* WMoP2Br2 (space group P-6m2), at 0.5 GPa: rev-vdW-DF2 volume 18.5 Å^3/atom
* SmY2Fe2Co7 (space group R-3m): GGA-PBE volume 14.9 Å^3/atom
* PbPd$_3$S$_4$ (space group Pmmm, orthorhombic): MACE-MPA-0 (machine-learned potential) volume 22.3 Å^3/atom
* WHfSSe$_3$ (space group P3m1, trigonal): PBE+D3(BJ) volume 21.1 Å^3/atom
* ReMoS$_2$Se$_2$ (space group P3m1, trigonal): PBE+D3(BJ) volume 18.2 Å^3/atom
* TiBr$_4$ (space group C2/c, monoclinic): r2SCAN+D3(BJ) volume 29.2 Å^3/atom; vs measured: TiBr4 (Pa-3): volume 35.67 Å³/atom (diffraction)
* ordered AlP$_{0.75}$As$_{0.25}$ (space group Amm2, orthorhombic): SevenNet-l3i5 (machine-learned potential) volume 21.4 Å^3/atom
* α-GaN, (11$\bar{2}$0) biaxial strain, ε = +1.6%: GFN1-xTB (tight binding) volume 13.2 Å^3/atom; vs measured: unstrained GaN (P63mc): volume 11.52 Å³/atom (diffraction)
* Ag$_3$In$_3$Bi$_2$ (space group Pm, monoclinic): r2SCAN meta-GGA volume 24.8 Å^3/atom
* Ti2V2Mn2FeCo (space group P4mm), +1% uniaxial strain along [001]: GGA-PBEsol volume 12.0 Å^3/atom
* C15 CaAl$_2$ (space group Fd$\bar{3}$m, cubic), external pressure of 2 GPa: GGA-PBEsol volume 20.3 Å^3/atom; vs measured: CaAl2 (Fd-3m) at ambient pressure: volume 21.49 Å³/atom (diffraction)
* Cd$_5$Zn$_3$S$_7$Se (space group R3m, rhombohedral): GGA-PBE volume 24.3 Å^3/atom
* HgSnSeTe (space group P4/mmm): GGA-PBEsol volume 26.7 Å^3/atom
* ZnSnN2 (space group P-6m2): rev-vdW-DF2 volume 13.5 Å^3/atom
* Al$_2$O$_3$ (space group R3m, rhombohedral): SevenNet-l3i5 (machine-learned potential) volume 9.3 Å^3/atom; vs measured: Al2O3 (R-3c): volume 8.50 Å³/atom (diffraction)
* In4ScAl3N8 (space group Cm): GGA-PBE volume 13.7 Å^3/atom